Computed values

WC run on CaMg3 [#221] (remark: without LO-TO splitting) finished: highest phonon wavenumber at q = 0 (without LO–TO splitting) = 229 cm^-1
DFT-r2SCAN run on AgAu2Mg2Sc2Zn [#115] finished: density of states N(E) averaged over approximately E_F ± 0.2 eV = 0.525 states/eV per atom
rVV10 run on ordered Hf0.25Zr0.75Cl2 [#160] finished: frequency of the lowest Γ-point optical mode (negative values denote imaginary frequencies) = 118.8 cm^-1
PET-OMat-S (machine-learned potential) run on Pt2AgGa [P4/mmm] finished: frequency of the lowest Γ-point optical mode (negative values denote imaginary frequencies) = 63.03 cm^-1
DFT (LDA) run on F3PS [#31] finished: electron effective mass = 0.59 m0
PET-OMAD-S (machine-learned potential) run on ordered HgS0.8Se0.2 [#139] finished: volume = 21 Å³/atom
DFT-HSE06 run on Mn2CoSn [F-43m], +2% biaxial strain in the (111) plane, other dimensions held finished: density of states N(E) averaged over approximately E_F ± 0.2 eV = 0.680 states/eV per atom, strain energy E_s = 8.272 meV atom⁻¹, mean in-plane normal stress in the tension-positive convention = 2.840 GPa
DFT-HSE06 run on BaCaLi2Sb2 [#164] finished: volume = 28 Å³/atom
DFT-r2SCAN run on Cl6NO2Pd [#65], at p = 1.5 GPa finished: magnetic moment = 0.1 μB per atom
DFT-PBEsol run on Ir5Pt3 [#123] finished: elastic stiffness coefficient c33 = 489.7 GPa, elastic stiffness coefficient c44 = 184.6 GPa, Poisson's ratio (Hill) = 0.299, longitudinal sound velocity v_l (polycrystalline) = 4.998 km s⁻¹, polycrystalline shear wave velocity = 2.678 km s⁻¹, elastic-constant Debye temperature T_D = 365.8 K
optB86b-vdW run on OScZr [#129] finished: formation energy per atom = -2.1 eV atom⁻¹
SCAN run on KO3P [#160] finished: volume = 16 Å³/atom; vs experiment: KO3P (Pnma): volume 17.11 Å³/atom (diffraction)
PBEsol+DMFT run on PtRhSnZn [#47] finished: calculated E_g = 0.0 eV
DFT-HSE06 run on AuGa2SrZn [#119] finished: formation energy per atom = -0.5 eV atom⁻¹
DFT-PBEsol run on AuBaSn [#194] (remark: without LO-TO splitting) finished: highest phonon wavenumber at q = 0 (without LO–TO splitting) = 158 cm^-1
DFT-PBEsol run on Sn2GePb5 [Pm] (remark: without LO-TO splitting) finished: highest phonon wavenumber at q = 0 (without LO–TO splitting) = 168 cm^-1
DFT-PBEsol run on Al2SSe2 [#44] finished: electron effective mass = 0.37 m0
DFT-r2SCAN run on CsNO3 [#155] (remark: without LO-TO splitting) finished: highest phonon wavenumber at q = 0 (without LO–TO splitting) = 1394 cm^-1
DFT-PBEsol run on HfZn [#123] finished: volume = 17 Å³/atom
DFT-HSE06 run on AlBN2 [#31] finished: calculated E_g = 5.7 eV
DFT-PBEsol run on Nb2W3Mo4 [P-3m1] finished: volume = 16 Å³/atom
PBEsol+SOC run on CrAg3Te4 [P-43m] finished: magnetic moment = 0.2 μB per atom
PBEsol+DMFT run on ScNb3 [P63/mmc] finished: maximum dynamically screened moment of a d shell in the paramagnetic state = 0.145 μ_B, maximum instantaneous local moment of a d shell = 1.769 μ_B, effective mass enhancement = 1.129
DFT-PBEsol run on Ge3O8Ti [#115] finished: volume = 22 Å³/atom
DFT-r2SCAN run on N2Sr3 [#167] finished: frequency of the lowest Γ-point optical mode (negative values denote imaginary frequencies) = 89.40 cm^-1, average lattice thermal conductivity at 300 K = 4.044 W m⁻¹ K⁻¹, 300 K lattice thermal conductivity (LTC) transverse to the c axis = 3.837 W m⁻¹ K⁻¹, c-axis lattice thermal conductivity at 300 K = 4.458 W m⁻¹ K⁻¹, average lattice thermal conductivity of the isotopically pure crystal at 300 K = 4.052 W m⁻¹ K⁻¹
DFT-PBEsol run on InO8SbV2 [#3] finished: frequency of the lowest Γ-point optical mode (negative values denote imaginary frequencies) = 25.21 cm^-1, mean clamped-ion dielectric constant = 3.700, polarization-averaged long-wavelength refractive index = 1.923
DFT-PBEsol run on Ba10EuLa [#139] finished: calculated E_g = 0.0 eV
rMS-RPBEl run on Rh4Sn3Pb5 [P-43m], +2.4% uniaxial strain along [110], other dimensions held finished: strain energy E_s = 3.899 meV atom⁻¹, uniaxial tensile stress (negative in compression) = 2.485 GPa
SevenNet-l3i5 (machine-learned potential) run on Ba4Si2Se3S5 [P1] finished: B_0 = 24 GPa
PET-MAD-S 1.6 (machine-learned potential) run on Mg2Pb2S5Sn [#160] finished: frequency of the lowest Γ-point optical mode (negative values denote imaginary frequencies) = 35.55 cm^-1
DFT-r2SCAN run on AuPt [#59] finished: electron-phonon coupling parameter = 0.392, electron mean free path at 300 K = 11.02 nm
AK13 run on Ag2CdZrO4 [I-4] (remark: doubtful) finished: harmonic mean of the directional hole effective masses = 3.009 m0